Simulation summary

VNi in P4/mmm, -1% uniaxial strain along [001]
functional: PBEsol
cell volume per atom: 11.4 Å³ per atom

Cd4 Hg1 S1 Te4 in Cm, #8
functional: PBEsol
cell volume per atom: 32.2 Å³ per atom

AgAu2CoIn2 in P3m1
functional: r2SCAN
cell volume per atom: 17.4 Å³ per atom

Ag2 Cl6 Na1 Sc1 in R3, #146, at 6 GPa
functional: r2SCAN
cell volume per atom: 20.9 Å³ per atom

Ba2 Cu1 Pt3 Sn4 in P-4m2, #115, +1.5% strain applied along the [001] axis
functional: PET-OMAD-S (machine-learned potential)
cell volume per atom: 23.6 Å³ per atom

N6 Zn1 in C2, #5, biaxially strained by +1.6% in the (010) plane
functional: HSE06
cell volume per atom: 15.2 Å³ per atom

Co2 Fe7 in P-3m1, #164, biaxially strained by +1.5% in the (0001) plane
functional: EAM (force field)
cell volume per atom: 11.8 Å³ per atom

Mo1 Rh2 Ta1 in P4/mmm, #123, at 5 GPa
functional: PBEsol
cell volume per atom: 14.6 Å³ per atom

Pt1 Te2 in Pa-3, #205
functional: rev-vdW-DF2
cell volume per atom: 24.6 Å³ per atom
observed: Pt1 Te2 (P-3m1): volume 24.43 Å³/atom (diffraction)

Co2 Ga2 Ir2 Ru1 Zn1 in P4mm, #99
functional: PBEsol
cell volume per atom: 12.9 Å³ per atom

BaMoS4 in I41/a
functional: PET-MAD-S 1.6 (machine-learned potential)
cell volume per atom: 28.4 Å³ per atom

Al2 Ba1 O8 Zr2 in P-3, #147
functional: SevenNet-l3i5 (machine-learned potential)
cell volume per atom: 18.4 Å³ per atom

Al1 Ir6 Zn5 in Immm, #71, +2% strain applied along the [100] axis
functional: SevenNet-0 (machine-learned potential)
cell volume per atom: 14.1 Å³ per atom

Pt4 W1 in I4/m, #87, biaxially strained by -1.2% in the (110) plane
functional: PET-OMAD-S (machine-learned potential)
cell volume per atom: 14.8 Å³ per atom

As2 Cu1 Rb5 in R-3m, #166
functional: GAM
cell volume per atom: 38.4 Å³ per atom

Pb7 S5 Se2 in C2/m, #12
functional: PET-MAD-S 1.6 (machine-learned potential)
cell volume per atom: 27.5 Å³ per atom

Ca2 Ge1 S3 in C2/c, #15
functional: SevenNet-l3i5 (machine-learned potential)
cell volume per atom: 22.9 Å³ per atom

InGaNSb in P3m1, at 12 GPa
functional: r2SCAN
cell volume per atom: 17.7 Å³ per atom

Ag1 Mo1 O6 Sr2 in C2/m, #12
functional: PBEsol
cell volume per atom: 13.2 Å³ per atom

Hf2Mn3Ga in R-3m, at 5 GPa
functional: PET-OMat-S (machine-learned potential)
cell volume per atom: 14.1 Å³ per atom

Al4 As3 N1 in Amm2, #38, at 4 GPa
functional: PBEsol
cell volume per atom: 18.3 Å³ per atom

Pd7Cd in Fm-3m, -1.2% biaxial strain in the (110) plane
functional: PET-OMat-S (machine-learned potential)
cell volume per atom: 15.7 Å³ per atom

Pd3 Rh2 in R-3m, #166, at 8 GPa
functional: PBEsol
cell volume per atom: 13.7 Å³ per atom

Au1 O2 Sr1 in Cmmm, #65
functional: PBEsol
cell volume per atom: 15.3 Å³ per atom

B1 Fe2 Pd1 in Cmcm, #63
functional: PBEsol
cell volume per atom: 10.5 Å³ per atom

Na1 Rb1 Te2 Zn1 in C2/c, #15
functional: PBEsol
cell volume per atom: 34.7 Å³ per atom

Hg2 Mg1 S1 Te2 in I-4m2, #119, biaxially strained by +1% in the (110) plane
functional: HSE06
cell volume per atom: 31.7 Å³ per atom

Au4 Ba3 Ca3 Cd1 in Cm, #8
functional: PET-MAD-S 1.6 (machine-learned potential)
cell volume per atom: 31.3 Å³ per atom

tetragonal InTe in I4/mcm
functional: LDA
cell volume per atom: 29.1 Å³ per atom
observed: InTe (Fm-3m): volume 29.22 Å³/atom (diffraction)

Cd1 Pb1 Se2 in P4/mmm, #123
functional: r2SCAN
cell volume per atom: 24.3 Å³ per atom

rock-salt ZnO in Fm-3m, +0.75% uniaxial strain along [001]
functional: HSE06
cell volume per atom: 9.8 Å³ per atom
observed: unstrained ZnO (P63mc): volume 11.90 Å³/atom (293 K, diffraction)

Co3 Fe2 Mn5 in P4/mmm, #123, biaxially strained by +2% in the (100) plane
functional: MEAM (force field)
cell volume per atom: 11.7 Å³ per atom